| compound | symmetry | system | functional | remark | result | experiment |
|---|---|---|---|---|---|---|
| Na3K2F5 | R-3m | neutral H interstitial, 30-atom cell | GGA-PBEsol | - | maximum change in position of a host atom 0.146 Å | - |
| ordered NbAs$_{0.5}$P$_{0.5}$ | Pmm2 | - | PET-OMAD-S (machine-learned potential) | without LO-TO splitting | maximum zone-center phonon frequency (no LO-TO splitting) 363 cm-1 | - |
| Ba$_2$MnSnO$_6$ | P$\bar{3}$m1 | - | GGA-PBE | - | E$_{form}$ -2.11 eV per atom | - |
| Ta2Mo2CN | I-4m2 | (100) surface, 6.5 Å film | SevenNet-l3i5 (machine-learned potential) | - | surface formation energy 1.93 J m-2 | - |
| ZrMoTe$_4$ | P$\bar{6}$m2 | bromine incorporated on the tellurium sublattice ($\mathrm{Br_{Te}}$) (next to 3 Mo), 2.78% Br | rev-vdW-DF2 | - | density of electronic states g(E) within roughly 0.4 eV on either side of the Fermi level 0.439 states/eV per atom | - |
| SrEuTi$_2$O$_6$ | Fm$\bar{3}$m | - | SevenNet-l3i5 (machine-learned potential) | - | Hill shear modulus 97.04 GPa; E$_{VRH}$ 244.9 GPa; maximum phonon frequency at Γ (simulation cell) 782.9 cm-1; Poisson's ratio from the Hill-averaged bulk and shear moduli 0.262; polycrystalline longitudinal sound velocity 7.169 km s⁻¹; polycrystalline shear wave velocity 4.071 km s⁻¹ | - |
| ordered Zr$_{0.5}$Ti$_{0.5}$N | R$\bar{3}$m | lead incorporated on the titanium sublattice ($\mathrm{Pb_{Ti}}$), 1 in 7 | r²SCAN | - | density of electronic states g(E) within roughly 0.4 eV on either side of the Fermi level 0.360 states/eV per atom | - |
| ordered Ta$_{0.5}$Nb$_{0.5}$MoS$_4$ | - | freestanding sheet | SevenNet-0 (machine-learned potential) | - | alloy formation energy referenced to the corresponding NbMoS$_4$ and TaMoS$_4$ sheets -0.615 meV/atom | - |
| NaCl-type RbH | - | (110) slab, 12.6 Å film | TPSS | - | conduction band minimum below the vacuum level 0.71 eV | - |
| InY2AlN4 | P3m1 | (11-20) surface, 7.2 Å film | RPBE | doubtful: it includes the strain energy of another functional's geometry | surface formation energy 0.86 J m-2 | - |
| ordered In$_{0.75}$Al$_{0.25}$P$_{0.25}$Sb$_{0.75}$ | Amm2 | - | WC | - | average volume per atom 31.2 Å³/atom | - |
| MgGeN$_2$ | P3m1 | (11$\bar{2}$0) slab, 9.6 Å film | GGA-PBEsol | - | IP 4.84 eV | - |
| NiW | P4/mmm | (110) surface, 11.2 Å film | GGA-PBEsol | - | computed bandgap energy 0.00 eV | - |
| FeNiB$_2$ | Amm2 | (010) slab, 5.7 Å film | GGA-PBEsol | - | workfunction 4.80 eV | - |
| BaSi$_6$N$_8$O | Cm | aluminum incorporated on the silicon sublattice ($\mathrm{Al_{Si}}$) (next to 3 N and 1 O), 1 in 12 | r²SCAN+rVV10 | doubtful: it includes the strain energy of another functional's geometry | substitution energy E$_{sub}$ 1.66 eV | - |
| MgCd$_2$Te$_3$ | P3m1 | - | GGA-PBE | - | average volume per atom 35.4 Å³/atom | - |
| TaVN2 | P-6m2 | (11-20) surface, 8.6 Å film | GGA-PBE | - | computed bandgap energy 0.00 eV | - |
| Mn3FeRu2As3 | Amm2 | - | GGA-PBE | doubtful: the cell and its end members may not have kept one structure | ΔE$_{mix}$ vs. P$\bar{6}$2m MnFeAs and P$\bar{6}$2m MnRuAs 1.628 meV/atom | - |
| PbZnO$_2$ | P4mm | freestanding sheet, 2 layers | LDA | - | computed minimum direct band gap 1.972 eV | - |
| Hg$_2$SiO$_4$ | Fddd | freestanding sheet, 1 layer | PBE+D3 | doubtful: it includes the strain energy of another functional's geometry | E$_{form}$ -1.13 eV per atom | - |
| CoNiGeSi | P2$_1$ | - | GGA-PBE | - | E$_{form}$ -0.32 eV per atom | - |
| ordered Ga$_{0.5}$In$_{0.5}$Sb | P3m1 | neutral antisite indium on the gallium sublattice ($\mathrm{In_{Ga}}$), 36-atom cell | GGA-PBE | - | density of electronic states g(E) within roughly 0.4 eV on either side of the Fermi level 0.031 states/eV per atom | - |
| lautite (CuAsS) | Pnma | neutral sulfur vacancy ($\mathrm{V_{S}}$), 24-atom cell | r²SCAN | - | average outward breathing displacement of the defect's nearest neighbours 0.258 Å; maximum change in position of a host atom 0.487 Å | - |
| Pt$_6$TiSi$_2$ | P3 | - | GGA-PBE | - | density of electronic states g(E) within roughly 0.4 eV on either side of the Fermi level 0.251 states/eV per atom | - |
| HfZrCl8 | P2 | - | MACE-MPA-0+D3(BJ) (machine-learned potential) | - | Hill shear modulus 7.35 GPa; E$_{VRH}$ 18.67 GPa; maximum phonon frequency at Γ (simulation cell) 388.2 cm-1; Poisson's ratio from the Hill-averaged bulk and shear moduli 0.270 | - |
| nevskite (BiSe) | P-3m1 | neutral H interstitial, 36-atom cell | PBE+D3(BJ) | - | maximum change in position of a host atom 0.213 Å | - |
| Zr2Fe | I4/mcm | neutral Fe-on-Zr antisite, 24-atom cell, Fe-rich | GGA-PBEsol | - | formation enthalpy 0.89 eV | - |
| MgZn$_2$SeTe$_2$ | Imm2 | (010) slab, 4.3 Å film | GGA-PBE | doubtful: it includes the strain energy of another functional's geometry | surface formation energy 0.24 J m-2 | - |
| Sc$_2$AlN$_3$ | I4/mmm | (001) slab, 13.1 Å film | r²SCAN | - | IP 3.21 eV | - |
| bcc Fe | - | - | PW91 | - | computed bandgap energy 0.00 eV | band gap 0 eV (a metal, no gap) |
| PtCuAl$_4$ | P4/mmm | - | GGA-PBE | - | E$_{form}$ -0.53 eV per atom | - |
| rock-salt TiC | - | (001) slab, 12.9 Å film | r²SCAN+rVV10 | doubtful: it includes the strain energy of another functional's geometry | surface formation energy 2.07 J m-2 | TiC (Fm-3m): mean surface energy 1.19 J/m² (polycrystal) |